With PBEsol, we obtain for NaCdCl3 (R-3) (on the lattice of NaCdBr3) a calculated direct band gap of 3.389 eV.
With r²SCAN+rVV10, we obtain for NiGe (C2/m, No. 12) (+1.5% (001) biaxial strain) a density of states within about 0.2 eV of the Fermi energy of 0.371 states/eV per atom, a strain energy per atom of 4.792 meV atom⁻¹ and an average in-plane stress (tensile positive) of 3.953 GPa.
With PBEsol, we obtain for RbGaAsH (P6$_{3}$mc, No. 186) (with the lattice vectors of RbAlAsH) a second-order elastic constant C$_{33}$ of 46.86 GPa, a second-order elastic constant C$_{44}$ of 21.99 GPa, a VRH Poisson's ratio of 0.231, an isotropic aggregate V$_{P}$ of 3.936 km/s, an aggregate shear-wave velocity V$_{S}$ of 2.328 km/s and a Debye temperature from elastic constants of 270.4 K.
With MACE-MPA-0 (machine-learned potential), we obtain for SiC (P3m1, No. 156) (+2% biaxial strain in (11$\bar{2}$0), no Poisson relaxation) a strain energy per atom of 14.31 meV atom⁻¹ and an average in-plane stress (tensile positive) of 10.43 GPa.
With r2SCAN, we obtain for Co$_{5}$Ni$_{3}$Pd$_{2}$ (Amm2, No. 38) a net magnetization of 1.23 μ_B/atom.
Calculations on CoNi (Pmma, No. 51) (at 20 GPa) with PBEsol yield a net magnetization of 1.15 μ_B/atom. Measurements on Co0.5Ni0.5 (alloy, fcc, Fm-3m) at ambient pressure find a saturation moment per atom of 1.173 μB (298 K).
With TM, we obtain for MgHg2ZnTe4 (R3m) (remark: doubtful: it includes the strain energy of another functional's geometry) a ΔH$_{f}$ of -0.31 eV per atom.
With TM, we obtain for BaSiO3 (R-3m) (+1.5% biaxial strain in the (0001) plane) a hole conductivity effective mass (directional harmonic mean) of 1.817 m0.
With r2SCAN, we obtain for Li$_{2}$CrBr$_{4}$ (C2/m, No. 12) (+1.6% (010) biaxial strain) a net magnetization of 0.00 μ_B/atom.
Calculations on Ca3NiMnO6 (R-3c) with mTASK (remark: not the ground state) yield a net magnetization of 0.45 μ_B/atom.
With PBEsol, we obtain for scheelite-type YVO4 (I41/a) (-2.4% biaxial strain in the (100) plane) an atomic volume of 11.4 Å^3/atom. In experiments on unstrained YVO4 (I41/amd), the volume is 13.28 Å³/atom (diffraction).
With HSE06, we obtain for MgZn5Se2Te4 (P3m1) (-2.4% biaxial strain in the (0001) plane) a m$_{e}$* of 0.15 m0.
With r2SCAN, we obtain for MgGa$_{6}$Al (P4/mmm, No. 123) (at 10 GPa) an atomic volume of 15.5 Å^3/atom.
With PET-OMat-S (machine-learned potential), we obtain for Ru$_{2}$Pt$_{2}$PdMn$_{2}$Ni (C2/m, No. 12) (remark: without LO-TO splitting) a highest optical phonon frequency at Γ of 247 cm-1.
Calculations on BaCaGeS4 (P2_1/m, No. 11) with mBJ yield a calculated direct band gap of 3.410 eV.
With HSEsol, we obtain for Sn$_{6}$N$_{6}$TeS$_{2}$ (P$\bar{3}$1m, No. 162) a calculated electronic band gap of 0.00 eV.
Calculations on PtPdSb$_{4}$ (P4/mmm, No. 123) with PET-MAD-S 1.6 (machine-learned potential) yield an atomic volume of 24.2 Å^3/atom.
With rev-vdW-DF2, we obtain for Sn$_{2}$Si$_{5}$C$_{4}$Ge$_{3}$ (R3m, No. 160) (at 1.5 GPa) a calculated electronic band gap of 0.00 eV.
With r2SCAN, we obtain for HfCu$_{4}$Cd (F$\bar{4}$3m, No. 216) a ΔH$_{f}$ of -0.15 eV per atom.
Calculations on Ni$_{4}$Ag$_{5}$ (I4/mmm, No. 139) with EAM (force field) yield a Voigt–Reuss–Hill shear modulus of 37.21 GPa, an E$_{VRH}$ of 100.9 GPa, a second-order elastic constant C$_{11}$ of 174.4 GPa, a second-order elastic constant C$_{12}$ of 70.66 GPa, a second-order elastic constant C$_{13}$ of 104.3 GPa and a second-order elastic constant C$_{33}$ of 144.1 GPa.
Calculations on Na$_{3}$NpO$_{4}$ (Fmmm, No. 69) with HSE06 yield a largest on-site spin moment of 1.757 Bohr magnetons.
With r2SCAN, we obtain for Hf$_{4}$CoSe$_{8}$ (C2/m, No. 12) an atomic volume of 22.8 Å^3/atom.
With HSE06+D3(BJ), we obtain for C$_{22}$H$_{25}$Br$_{2}$NO$_{2}$S$_{2}$Sn (P$\bar{1}$, No. 2) a calculated electronic band gap of 2.53 eV.
With HSE06, we obtain for HgAsSb (P3m1) (+2% biaxial strain in the (0001) plane, other dimensions held) a calculated electronic band gap of 0.00 eV.